Computed values

## rhombohedral Al2NP [R3m]
r²SCAN+rVV10 results
remark: without LO-TO splitting
maximum zone-center phonon frequency (no LO-TO splitting): 664 cm-1

## InGa3Sb4 [R3m]
PET-OMAD-S (machine-learned potential) results
remark: without LO-TO splitting
maximum zone-center phonon frequency (no LO-TO splitting): 210 cm-1

## tetragonal AgO [P4_2/mmc]
GGA-PBEsol results
remark: without LO-TO splitting
maximum zone-center phonon frequency (no LO-TO splitting): 477 cm-1

## Mo2RhPt [P3m1]
MACE-MPA-0 (machine-learned potential) results
remark: without LO-TO splitting
maximum zone-center phonon frequency (no LO-TO splitting): 198 cm-1

## tetragonal TaFeCa2O6 [P4/mmm]
SevenNet-0 (machine-learned potential) results
remark: without LO-TO splitting
maximum zone-center phonon frequency (no LO-TO splitting): 748 cm-1

## orthorhombic In3PAs2 [Pmm2], (001) in-plane biaxial strain of +1%
MACE-MPA-0 (machine-learned potential) results
remark: without LO-TO splitting
maximum zone-center phonon frequency (no LO-TO splitting): 309 cm-1

## Ge3Si3N8 [R-3m]
SevenNet-0 (machine-learned potential) results
remark: without LO-TO splitting
maximum zone-center phonon frequency (no LO-TO splitting): 846 cm-1

## Ni3Cu4Al5 [Cmm2]
SevenNet-0 (machine-learned potential) results
remark: doubtful: it relaxed to a cell whose proportions differ from the given one's by over 8%; without LO-TO splitting
maximum zone-center phonon frequency (no LO-TO splitting): 420 cm-1

## CsW2S6 [Fd-3m]
PET-MAD-S 1.6 (machine-learned potential) results
remark: without LO-TO splitting
maximum zone-center phonon frequency (no LO-TO splitting): 483 cm-1

## hexagonal Ag5Ba [P6/mmm], constrained to the BaSn5 lattice
MACE-MPA-0 (machine-learned potential) results
remark: without LO-TO splitting
maximum zone-center phonon frequency (no LO-TO splitting): 114 cm-1

## trigonal Cd3Se2Te [P3m1], +3% biaxial (0001) strain at constant perpendicular cell length
MACE-MPA-0+D3(BJ) (machine-learned potential) results
remark: without LO-TO splitting
maximum zone-center phonon frequency (no LO-TO splitting): 174 cm-1

## InSbSe2Te [R3m]
PBEsol+D3 results
remark: without LO-TO splitting
maximum zone-center phonon frequency (no LO-TO splitting): 192 cm-1

## GaAlAsSb [P3m1], -1.6% uniaxial strain along [0001]
DFT-LDA results
remark: without LO-TO splitting
maximum zone-center phonon frequency (no LO-TO splitting): 333 cm-1

## 4H-SiC [P63mc], at 7.5 GPa
Tersoff (force field) results
remark: without LO-TO splitting
maximum zone-center phonon frequency (no LO-TO splitting): 1012 cm-1
experimental value: SiC (3-layer polytype, F-43m) at ambient pressure: highest zone-centre phonon = 795 cm⁻¹ (Raman)

## rhombohedral NbTaLiKO6 [R3]
SevenNet-0 (machine-learned potential) results
remark: without LO-TO splitting
maximum zone-center phonon frequency (no LO-TO splitting): 898 cm-1

## rhombohedral BiLiO3 [R-3]
revPBE results
remark: without LO-TO splitting
maximum zone-center phonon frequency (no LO-TO splitting): 498 cm-1